Calculations on 6H-SiC (-1.5% uniaxial strain along [0001]) with Tersoff (force field) yield a volume of 10.0 Å³/atom. In the lab, unstrained SiC (6-layer polytype, P63mc) shows a volume of 10.36 Å³/atom (diffraction).

With GGA-PBEsol, we obtain for AlB2-type TaB2 (P6/mmm) (-3.6% uniaxial strain along [11-20]) a volume of 8.9 Å³/atom. Experimentally, unstrained TaB2 (P6/mmm) has a volume of 8.93 Å³/atom (diffraction).

Calculations on D022 VAl3 (I4/mmm) (+4.5% uniaxial strain along [110]) with r2SCAN meta-GGA yield a volume of 14.9 Å³/atom.

Calculations on AlB2-type ZrB2 (P6/mmm) with r2SCAN meta-GGA yield a volume of 10.3 Å³/atom. In experiments on it, the volume is 10.18 Å³/atom (diffraction).